SevenNet-0 (machine-learned potential) gives 3C-SiC (F-43m) a shear modulus (Hill average) of 119.2 GPa, a Young's modulus (Hill average) of 299.6 GPa, an elastic constant C11 of 303.0 GPa, an elastic constant C12 of 156.9 GPa, an elastic constant C44 of 165.4 GPa and a Poisson's ratio (Hill average) of 0.257. Experimentally, SiC (F-43m) has a shear modulus of 186 GPa (β), a Young's modulus of 440 GPa (polycrystal, CVD, over 99.99% dense), a C11 of 390 GPa (cubic), a C12 of 146 GPa (β (zincblende)), a C44 of 256 GPa (β, single crystal, 298 K) and a Poisson's ratio of 0.16 (β, cubic, polycrystal, CVD material). GFN1-xTB (tight binding) gives tetragonal In₂GaN₃ (I4̄m2) a shear modulus (Hill average) of 36.03 GPa, a Young's modulus (Hill average) of 94.56 GPa, an elastic constant C11 of 137.5 GPa, an elastic constant C12 of 46.74 GPa, an elastic constant C13 of 67.17 GPa and an elastic constant C33 of 118.0 GPa. DFT (LDA) predicts that vacancy-ordered double perovskite Cs₂SnCl₆ (Fm3̄m) has a shear modulus (Hill average) of 10.70 GPa, a Young's modulus (Hill average) of 27.44 GPa, an elastic constant C11 of 30.99 GPa, an elastic constant C12 of 16.08 GPa and an elastic constant C44 of 13.63 GPa. SevenNet-l3i5 (machine-learned potential) predicts that monoclinic Au₃Ag₅ (Pm) has a shear modulus (Hill average) of 21.70 GPa and a Young's modulus (Hill average) of 61.08 GPa. SevenNet-l3i5 (machine-learned potential) gives monoclinic InCuO (C2/m) a shear modulus (Hill average) of 10.55 GPa and a Young's modulus (Hill average) of 29.90 GPa. SevenNet-l3i5 (machine-learned potential) gives GaIn3N4 (P-43m) a shear modulus (Hill average) of 56.30 GPa, a Young's modulus (Hill average) of 148.6 GPa, an elastic constant C11 of 178.8 GPa, an elastic constant C12 of 116.9 GPa, an elastic constant C44 of 84.00 GPa and a Poisson's ratio (Hill average) of 0.320. SevenNet-l3i5 (machine-learned potential) gives monoclinic AlB₅P₆ (Cm) a shear modulus (Hill average) of 85.23 GPa, a Young's modulus (Hill average) of 218.4 GPa, a Poisson's ratio (Hill average) of 0.281, a Vickers hardness (empirical estimate) of 12.87 GPa, a longitudinal speed of sound in a polycrystal of 9.802 km/s and a transverse speed of sound in a polycrystal of 5.408 km/s. SevenNet-l3i5 (machine-learned potential) gives cubic Ta₃Nb (Fm3̄m) a shear modulus (Hill average) of 16.58 GPa, a Young's modulus (Hill average) of 48.33 GPa, an elastic constant C11 of 231.4 GPa, an elastic constant C12 of 170.5 GPa, an elastic constant C44 of 10.76 GPa and a Poisson's ratio (Hill average) of 0.458. PET-MAD-S 1.6 (machine-learned potential) gives rhombohedral Al₅P₃N₂ (R3m) a shear modulus (Hill average) of 59.41 GPa, a Young's modulus (Hill average) of 150.0 GPa, an elastic constant C11 of 173.0 GPa, an elastic constant C12 of 52.70 GPa, an elastic constant C13 of 63.55 GPa and an elastic constant C33 of 259.8 GPa. MACE-MPA-0 (machine-learned potential) gives Ag5Ge2 (R-3m) a shear modulus (Hill average) of 15.22 GPa, a Young's modulus (Hill average) of 42.63 GPa, an elastic constant C11 of 105.7 GPa, an elastic constant C12 of 68.31 GPa, an elastic constant C13 of 49.27 GPa and an elastic constant C33 of 101.4 GPa. PET-OMat-S (machine-learned potential) predicts that orthorhombic InAs (Pmmn) has a shear modulus (Hill average) of 36.86 GPa, a Young's modulus (Hill average) of 91.56 GPa, an energy relative to the zinc blende structure of 250.6 meV/atom, a Poisson's ratio (Hill average) of 0.242, a longitudinal speed of sound in a polycrystal of 4.013 km/s and a transverse speed of sound in a polycrystal of 2.341 km/s. Experimentally, InAs (F-43m) has a Young's modulus of 74 GPa, a Poisson's ratio of 0.282 (isotropic average of measured elastic constants), a longitudinal speed of sound of 4.35 km/s and a transverse speed of sound of 2.35 km/s. Experimentally, InAs (zincblende, F-43m) has a shear modulus of 31.4 GPa (isotropic polycrystal average). DFT-PBEsol predicts that monoclinic WMoO₆ (P2₁) has a shear modulus (Hill average) of 52.23 GPa and a Young's modulus (Hill average) of 114.8 GPa. CHGNet 0.3.0 (machine-learned potential) gives TiV3O8 (P2/m) a shear modulus (Hill average) of 60.54 GPa, a Young's modulus (Hill average) of 164.3 GPa, a Poisson's ratio (Hill average) of 0.357, a longitudinal speed of sound in a polycrystal of 7.890 km/s, a transverse speed of sound in a polycrystal of 3.722 km/s and an elastic Debye temperature of 571.2 K. SevenNet-0 (machine-learned potential) predicts that orthorhombic VMo₂NiSi₂ (Pmma) has a shear modulus (Hill average) of 55.83 GPa, a Young's modulus (Hill average) of 153.3 GPa, a Poisson's ratio (Hill average) of 0.373, a longitudinal speed of sound in a polycrystal of 6.150 km/s, a transverse speed of sound in a polycrystal of 2.764 km/s and an elastic Debye temperature of 389.4 K. DFT-PBEsol predicts that cubic perovskite LiNbO₃ has a shear modulus (Hill average) of 100.5 GPa, a Young's modulus (Hill average) of 257.6 GPa, an elastic constant C11 of 442.1 GPa, an elastic constant C12 of 73.54 GPa and an elastic constant C44 of 65.37 GPa. Experiment gives LiNbO3 (R3c) a shear modulus of 68 GPa and a Young's modulus of 170 GPa. AM05 predicts that cubic Cs₂AgYI₆ (Fm3̄m) has a shear modulus (Hill average) of 6.27 GPa, a Young's modulus (Hill average) of 16.88 GPa, an elastic constant C11 of 25.56 GPa, an elastic constant C12 of 14.78 GPa and an elastic constant C44 of 6.93 GPa. DFT-PBEsol predicts that cubic BaTiO₃ (Pm3̄m) (at 4 GPa, started as Pm-3m) has a shear modulus (Hill average) of 124.3 GPa, a Young's modulus (Hill average) of 308.4 GPa, an elastic constant C11 of 351.5 GPa, an elastic constant C12 of 121.5 GPa and an elastic constant C44 of 130.9 GPa. As measured, BaTiO3 (P4mm) at ambient pressure has a shear modulus of 37 GPa (298 K). As measured, BaTiO3 (cubic, Pm-3m) at ambient pressure has a Young's modulus of 120 GPa (ceramic, above Tc), a C11 of 214 GPa, a C12 of 140 GPa and a C44 of 108 GPa (single crystal, paraelectric phase). Stillinger-Weber (force field) gives hexagonal HgZnTe₂ (P6₃mc) a shear modulus (Hill average) of 17.08 GPa, a Young's modulus (Hill average) of 45.81 GPa, an elastic constant C11 of 77.62 GPa, an elastic constant C12 of 38.71 GPa, an elastic constant C13 of 32.90 GPa and an elastic constant C33 of 69.34 GPa. MEAM (force field) predicts that orthorhombic MnFeNi₂ (Pmm2) has a shear modulus (Hill average) of 55.74 GPa, a Young's modulus (Hill average) of 150.8 GPa, a Poisson's ratio (Hill average) of 0.353, a longitudinal speed of sound in a polycrystal of 5.475 km/s, a transverse speed of sound in a polycrystal of 2.612 km/s and an elastic Debye temperature of 386.5 K. MACE-MPA-0 (machine-learned potential) gives RuCo2Si6 (P-3m1) a shear modulus (Hill average) of 34.55 GPa, a Young's modulus (Hill average) of 97.20 GPa, an elastic constant C11 of 229.8 GPa, an elastic constant C12 of 141.2 GPa, an elastic constant C13 of 142.9 GPa and an elastic constant C33 of 246.9 GPa. PET-MAD-S 1.6 (machine-learned potential) predicts that W2Nb3 (Fmmm) has a shear modulus (Hill average) of 57.41 GPa, a Young's modulus (Hill average) of 152.7 GPa, a Poisson's ratio (Hill average) of 0.330, a longitudinal speed of sound in a polycrystal of 4.265 km/s, a transverse speed of sound in a polycrystal of 2.149 km/s and an elastic Debye temperature of 277.5 K. SevenNet-l3i5+D3(BJ) (machine-learned potential) gives orthorhombic MgZnGe₂O₆ (Pmc2₁) a shear modulus (Hill average) of 103.4 GPa, a Young's modulus (Hill average) of 265.3 GPa, a Poisson's ratio (Hill average) of 0.283, a longitudinal speed of sound in a polycrystal of 7.659 km/s, a transverse speed of sound in a polycrystal of 4.216 km/s and an elastic Debye temperature of 661.9 K. PET-MAD-S 1.6 (machine-learned potential) gives orthorhombic MgZnO₂ (Pmn2₁) a shear modulus (Hill average) of 37.80 GPa and a Young's modulus (Hill average) of 102.8 GPa. rigid-ion Morse (force field) predicts that tetragonal Ca₂TiSnO₆ (P4/mmm) has a shear modulus (Hill average) of 99.33 GPa, a Young's modulus (Hill average) of 248.6 GPa, an elastic constant C11 of 301.7 GPa, an elastic constant C12 of 96.34 GPa, an elastic constant C13 of 98.91 GPa and an elastic constant C33 of 308.7 GPa. MACE-MPA-0 (machine-learned potential) gives monoclinic Nb₃TiO₈ (P2/m) a shear modulus (Hill average) of 73.89 GPa and a Young's modulus (Hill average) of 199.1 GPa. MACE-MPA-0+D3(BJ) (machine-learned potential) gives monoclinic CaBaO₄ (P2₁/c) a shear modulus (Hill average) of 29.79 GPa, a Young's modulus (Hill average) of 80.39 GPa, a highest zone-centre vibration of the computed cell of 907.9 cm⁻¹, a Poisson's ratio (Hill average) of 0.349, a longitudinal speed of sound in a polycrystal of 5.443 km/s and a transverse speed of sound in a polycrystal of 2.620 km/s. DFT-PBEsol predicts that rhombohedral SnTe (R3̄m) (on the lattice of GeTe) has a shear modulus (Hill average) of 31.24 GPa, a Young's modulus (Hill average) of 84.29 GPa, a Poisson's ratio (Hill average) of 0.349, a longitudinal speed of sound in a polycrystal of 4.152 km/s, a transverse speed of sound in a polycrystal of 2.000 km/s and an elastic Debye temperature of 225.4 K. In experiments on unstrained SnTe (Fm-3m), the shear modulus is 20.8 GPa (isotropic average of measured elastic constants), the Young's modulus is 51.2 GPa (ultrasonic pulse echo), the Poisson's ratio is 0.267 (isotropic average of measured elastic constants), the longitudinal speed of sound is 3005 m/s and the transverse speed of sound is 1750 m/s (ultrasonic pulse echo). In experiments on unstrained SnTe (cubic, Fm-3m), the Debye temperature is 140 K. DFT-PBEsol predicts that BaSrTi2O6 (P4/mmm) has a shear modulus (Hill average) of 115.2 GPa, a Young's modulus (Hill average) of 285.5 GPa, an elastic constant C11 of 340.2 GPa, an elastic constant C12 of 99.76 GPa and an elastic constant C13 of 106.8 GPa. PET-OMat-S (machine-learned potential) gives Sc3GaAl2N6 (P3m1) a shear modulus (Hill average) of 63.81 GPa, a Young's modulus (Hill average) of 168.1 GPa, an elastic constant C11 of 250.0 GPa, an elastic constant C12 of 109.9 GPa, an elastic constant C13 of 114.1 GPa and an elastic constant C33 of 209.9 GPa. r2SCAN+D3(BJ) gives cubic HfTe₂ (Pa3̄) a shear modulus (Hill average) of 31.87 GPa, a Young's modulus (Hill average) of 83.48 GPa, an energy relative to the octahedral (1T) structure of 305.7 meV/atom, a Poisson's ratio (Hill average) of 0.310, a longitudinal speed of sound in a polycrystal of 3.756 km/s and a transverse speed of sound in a polycrystal of 1.972 km/s. MACE-MPA-0 (machine-learned potential) gives RuCoNi (C2/m) a shear modulus (Hill average) of 106.0 GPa, a Young's modulus (Hill average) of 275.3 GPa, a Poisson's ratio (Hill average) of 0.299, a longitudinal speed of sound in a polycrystal of 6.061 km/s, a transverse speed of sound in a polycrystal of 3.248 km/s and an elastic Debye temperature of 471.1 K. PET-OMAD-S (machine-learned potential) gives tetragonal ZrTa₂Nb₂N₅ (I4/mmm) a shear modulus (Hill average) of 128.3 GPa, a Young's modulus (Hill average) of 335.4 GPa, an elastic constant C11 of 480.1 GPa, an elastic constant C12 of 313.2 GPa, an elastic constant C13 of 116.1 GPa and an elastic constant C33 of 571.4 GPa.